tetragonal Ni2 Re1 Ti3 [P4/mmm], -3% uniaxial strain along [100]
functional: MACE-MPA-0 (machine-learned potential)
mean atomic volume: 14.1 Å³ per atom

tetragonal Cu4 Si1 [I4/m]
functional: LDA
mean atomic volume: 11.1 Å³ per atom

monoclinic Ag2 Ge1 Mg1 S1 Se3 [Cm]
functional: MS2
remark: doubtful: it includes the strain energy of another functional's geometry
formation energy from the elements: -0.45 eV/atom

monoclinic Br1 O1 Sr1 [C2/m]
functional: rVV10
remark: without LO-TO splitting
highest phonon wavenumber at q = 0 (without LO–TO splitting): 775 1/cm

trigonal Ir2 Ni1 [P-3m1], +2% uniaxial strain along [11-20]
functional: PBEsol
wavenumber of the lowest-lying optical phonon at the Brillouin zone centre (negative if imaginary): 96.30 1/cm

L10 FePt
functional: HSE06
density of states within about 0.2 eV of the Fermi energy: 0.422 states/eV per atom
DOS spin polarization near E_F: -47.60 %
maximum atom-resolved spin moment: 3.533 μ_B
experiment: ordered moment = 2.8 μB (for Fe, by neutron diffraction, on a bulk sample)

SbBr3 [P-1], at 4 GPa
functional: HSE06+D3(BJ)
mean atomic volume: 27.8 Å³ per atom
experiment: SbBr3 (P212121) at ambient pressure: volume = 34.39 Å³/atom (diffraction)

monoclinic Be2 F5 Rb1 [C2]
functional: MS0
mean atomic volume: 14.4 Å³ per atom
experiment: Be2 F5 Rb1 (P1): volume = 14.31 Å³/atom (diffraction)